r2SCAN run on Ti5ZnGa2 [C2/m, no. 12], point defect Al_{Zn}, on 1 of 4 sublattice sites finished: DOS near E_F (about ±0.4 eV) = 0.907 states/eV per atom
r2SCAN run on RuAl12 [Im-3, no. 204], (001) surface, slab thickness = 7.5 Å finished: DOS near E_F (about ±0.2 eV) = 0.376 states/eV per atom
HSE06 run on chalcopyrite zinc tin arsenide, point defect Zr_{Sn}, on 1 of 8 sublattice sites finished: theoretical largest energy gap near the Fermi level = 1.010 eV, theoretical energy gap between occupied and unoccupied states = 1.010 eV [experimental value: undoped ZnSnAs2 (I-42d): band gap 0.7 eV (polycrystal, thermal gap from Arrhenius slope of high-temperature conductivity)]
PET-OMAD-S+D3(BJ) (machine-learned potential) run on CaZnAsCl [R-3m, no. 166], ultrathin sheet, 1 monolayer finished: formation energy per atom = -1.31 eV/atom